r²SCAN run on monoclinic Ba3RuO6 (P21/c) finished: computed band gap = 0.07 eV
HSE run on triclinic Na4VO4 (P-1) finished: computed band gap = 2.19 eV
r²SCAN run on C15 CaPt2 finished: computed band gap = 0.00 eV
GW (G0W0@HSE06) run on Rb2W2O7 (C2/c), start: HSE06 finished: computed band gap = 7.89 eV
r2SCAN+rVV10 run on monoclinic YP5 (P21/m) finished: computed band gap = 0.29 eV
GW (G0W0@HSE06) run on trigonal Cd5Se4S (P3m1) finished: computed band gap = 2.06 eV
HSE run on orthorhombic CaV2O6 (Pbcn) finished: computed band gap = 3.90 eV
HSE run on monoclinic Li3Ca2SbO6 (C2/m) finished: computed band gap = 5.22 eV
GW (G0W0@r2SCAN) run on alpha′-Ga2S3 (Cc) finished: computed band gap = 3.35 eV; vs observed: band gap = 2.8 eV
HSE run on monoclinic La5V2O12 (C2/m) finished: computed band gap = 1.62 eV
r2SCAN+rVV10 run on Ag2HgGeSe4 (I-42m) finished: computed band gap = 0.00 eV
HSE run on BaZn(CO3)2 (R3) finished: computed band gap = 5.69 eV
r²SCAN run on rhombohedral FeGa (R-3m) finished: computed band gap = 0.00 eV
r2SCAN+rVV10 run on monoclinic SbSiSe (C2/m) finished: computed band gap = 0.77 eV
r²SCAN run on orthorhombic Th3Co2Tl2 (Cmmm) finished: computed band gap = 0.00 eV
HSE run on tetragonal Zn5Se4S (I-4) finished: computed band gap = 2.50 eV; vs observed: ZnS0.2Se0.8 (P63mc): band gap = 2.84 eV (nanostructure, UV-vis absorption edge)
r²SCAN run on rhombohedral La3BiO6 (R-3) finished: computed band gap = 3.12 eV
r²SCAN run on orthorhombic Mn2Pd5Sn (Pbam) finished: computed band gap = 0.00 eV
r2SCAN+U run on monoclinic Sr4Cu2O7 (P21/c) finished: computed band gap = 1.12 eV
HSE run on LiCaSb (F-43m) finished: computed band gap = 2.12 eV
r²SCAN run on Pt5SiSb (P4/mmm) finished: computed band gap = 0.00 eV
r²SCAN run on rhombohedral Ca2PH (R-3m) finished: computed band gap = 1.52 eV
GW (G0W0@r2SCAN) run on rhombohedral Sr4Ti3Nb2O15 (R-3m) finished: computed band gap = 3.40 eV
HSE run on Ba3SiO5 (I4/mcm) finished: computed band gap = 5.01 eV